DFT results

NaNbO2 [P63/mmc] by HSE → calculated band gap 2.3 eV
AlThSbO6 [P312] by HSE → calculated band gap 5.7 eV
LaCo3Ni2 [P6/mmm] by r²SCAN → calculated band gap 0.0 eV
Lu2GeO5 [Cmc21] by HSE → calculated band gap 4.0 eV
olivine-type cobalt(III) phosphate by r2SCAN+U → calculated band gap 1.6 eV
Cs4TaS4Cl [Pmc21] by r²SCAN → calculated band gap 3.2 eV
double perovskite Ba2AgIO6 by HSE → calculated band gap 1.6 eV
TaBS [R3m] by r2SCAN+rVV10 → calculated band gap 0.0 eV
KAuCl3 [C2/m] by HSEsol → calculated band gap 2.0 eV
Ba3Al4O9 [C2] by r²SCAN → calculated band gap 3.9 eV
double perovskite Ba2YSbO6 by DD-r2SCANH with spin-orbit coupling → calculated band gap 7.0 eV
K2CuGaCl6 [Fm-3m] by HSE → calculated band gap 1.1 eV
RbPF6 (rubidium hexafluorophosphate) [Fm-3m] by HSE → calculated band gap 9.3 eV
NaMgF3 (sodium magnesium fluoride) [Im-3] by r²SCAN → calculated band gap 7.8 eV
Sr2GeS4 [P21/m] by r²SCAN → calculated band gap 2.8 eV
Cs2MoO4 (cesium molybdate) [Fd-3m] by HSE → calculated band gap 5.2 eV
Zn2ThSe4 [Cccm] by r²SCAN → calculated band gap 1.9 eV
BaPo (barium polonide) [F-43m] by an optimally tuned hybrid with spin-orbit coupling → calculated band gap 3.0 eV
AcTaO4 [Cmc21] by r2SCANh → calculated band gap 4.6 eV
ScAsO4 (scandium arsenate) [I41/a] by HSE → calculated band gap 5.6 eV
LuScCl3 [C2/m] by HSEsol → calculated band gap 1.1 eV
CsSrCl3 (cesium strontium chloride) [Cmcm] by HSE → calculated band gap 6.7 eV
LiBeP [P4/nmm] by HSE → calculated band gap 1.8 eV
Y3SBr7 [P3m1] by HSE → calculated band gap 4.3 eV
AgBiO2 [P21/m] by HSE → calculated band gap 2.5 eV
Sr3BiO3I3 [R-3] by HSE → calculated band gap 5.1 eV
Bi2Si2O7 [P-1] by HSE → calculated band gap 4.8 eV
KO3 (potassium ozonide) [Imm2] by HSE → calculated band gap 3.4 eV
PbNiO3 (lead nickelate) [R3c] by GGA-PBE → calculated band gap 0.0 eV
NiF3 (nickel trifluoride) [R-3] by r2SCANh → calculated band gap 1.9 eV
LaBi2O4Cl [P4/mmm], treated as non-magnetic by r2SCAN+rVV10 → calculated band gap 1.6 eV [measured: LaBi2O4Cl (P21/c): band gap = 2.79 eV (powder, optical absorption edge)]
Zn2BeN2 [P63/mmc] by HSE → calculated band gap 0.8 eV